Simulation summary

Calculations on RbTlH2 (#123) with DFT (PBEsol) (remark: doubtful: the gap is so narrow that the bands may be crossed or inverted) yield a calculated smallest direct gap of 1.085 eV. Calculations on anatase (titanium dioxide) with hybrid DFT (HSE06) yield a calculated smallest direct gap of 3.993 eV. Experiment gives it a smallest direct gap of 3.98 eV (anatase, experiment quoted from earlier work). With DFT (PBE), we obtain for TiSiC2 (P63mc) (+1.6% uniaxial strain along [0001]) a calculated smallest direct gap of 0.975 eV. With HSEsol, we obtain for C (Fd-3m) a calculated smallest direct gap of 6.983 eV. In experiments on it, the smallest direct gap is 7.3 eV (diamond). With HSE06+D3(BJ), we obtain for AlInO3 (#194) a calculated smallest direct gap of 4.102 eV. With HSE06@PBE, we obtain for In2Ga3Al3N8 (Pm) a calculated smallest direct gap of 2.225 eV. With HSE06@PBE, we obtain for cubic boron nitride (pressure: 3 GPa) a calculated smallest direct gap of 10.59 eV. Experiment gives BN (hexagonal (layered), P63/mmc) a smallest direct gap of 6.42 eV (film, 300 K, photocurrent excitation spectroscopy). With PBE+D3, we obtain for SnGeSi4N8 (Pm) (+2.4% uniaxial strain along [100]) a calculated smallest direct gap of 2.775 eV. With HSE06@PBE, we obtain for AlGa3In2P6 (#8) a calculated smallest direct gap of 1.785 eV. With DFT (r2SCAN), we obtain for spinel CdLu2S4 (ε_biax = +1.6% in the (001) plane) a calculated smallest direct gap of 1.544 eV. In experiments on unstrained CdLu2S4 (Fd-3m), the band gap is 2.5 eV (powder, 300 K, optical). With WC, we obtain for CdHgZn2S4 (Cm) a calculated smallest direct gap of 0.762 eV. With r²SCAN+D3(BJ), we obtain for aluminum phosphide (#216) (using the AlAs cell parameters) a calculated smallest direct gap of 3.029 eV. As measured, unstrained AlP (F-43m) has a smallest direct gap of 3.62 eV. Calculations on cubic spinel cadmium indate (ε_biax = +2.25% in the (110) plane) with PBE0 yield a calculated smallest direct gap of 2.924 eV. With DFT (PBEsol), we obtain for calcium metaniobate (#146) (using the PbNb2O6 cell parameters) a calculated smallest direct gap of 3.013 eV. With rev-vdW-DF2, we obtain for tantalum pentoxide (#12) (+0.8% [010] uniaxial strain) a calculated smallest direct gap of 3.339 eV. In experiments on unstrained Ta2O5 (Amm2), the band gap is 4.0 eV (powder, diffuse reflectance). Calculations on ordered W0.75Mo0.25O3 (#25) (-3% [001] uniaxial strain) with HSE06@PBE yield a calculated smallest direct gap of 2.006 eV. With DFT (r2SCAN), we obtain for ordered Sc0.5Al0.5N (#12) a calculated smallest direct gap of 2.869 eV. Calculations on iron phosphorus trisulfide (#12) (ε_biax = -1.2% in the (001) plane) with hybrid DFT (HSE06) (remark: not the ground state; doubtful: the step to a band edge, which was taken from another method's bands, may not hold here) yield a calculated smallest direct gap of 2.703 eV. With HSEsol, we obtain for Zn6SeTe5 (#8) a calculated smallest direct gap of 1.978 eV. With DFT (r2SCAN), we obtain for a free-standing 2D crystal of indium(I) iodide (+1.6% equibiaxial in-plane strain) a calculated smallest direct gap of 2.348 eV. With DFT (PBEsol), we obtain for Pb6SSe3Te2 (#6) (+1.5% [001] uniaxial strain) a calculated smallest direct gap of 0.235 eV. Calculations on TaPb2ScO6 (#38) ((001) in-plane biaxial strain of +2%, no out-of-plane cell relaxation) with DFT (PBE) yield a calculated smallest direct gap of 3.005 eV. Calculations on In2GaAlO6 (Cm) (-3% biaxial strain in the (001) plane, other dimensions held) with HSE06@PBE yield a calculated smallest direct gap of 3.675 eV. With PBE0@PBE, we obtain for Al6GaBN8 (#111) a calculated smallest direct gap of 5.170 eV. With DFT (PBE), we obtain for FeTeSe (Pmn21) (-0.75% uniaxial strain along [010]) a calculated smallest direct gap of 0.628 eV. With GW (G0W0@PBE), we obtain for BeCl2 (P-3m1) a calculated smallest direct gap of 8.526 eV. With GW (G0W0@PBE), we obtain for AgKBr2 (#164) a calculated smallest direct gap of 4.041 eV. Calculations on PbSc2S4 (#62) (+1% [001] uniaxial strain) with mBJ yield a calculated smallest direct gap of 2.350 eV. Calculations on orthorhombic germanium monosulfide (#62) (ε_biax = +1.2% in the (100) plane) with GW (G0W0@PBE) yield a calculated smallest direct gap of 1.770 eV. Experimentally, unstrained GeS (Pnma) has a smallest direct gap of 1.6 eV (single crystal, room-temperature absorption). With HSE06@PBE, we obtain for Tl3AsS3 (R3m) (-2% biaxial strain in the (11-20) plane) a calculated smallest direct gap of 1.353 eV. With hybrid DFT (HSE06), we obtain for Zn2GeHfO6 (#146) a calculated smallest direct gap of 4.789 eV. With DFT (r2SCAN), we obtain for a free-standing 2D crystal of molybdenum ditelluride (+3% in-plane uniaxial strain perpendicular to the shortest lattice vector) a calculated smallest direct gap of 1.017 eV.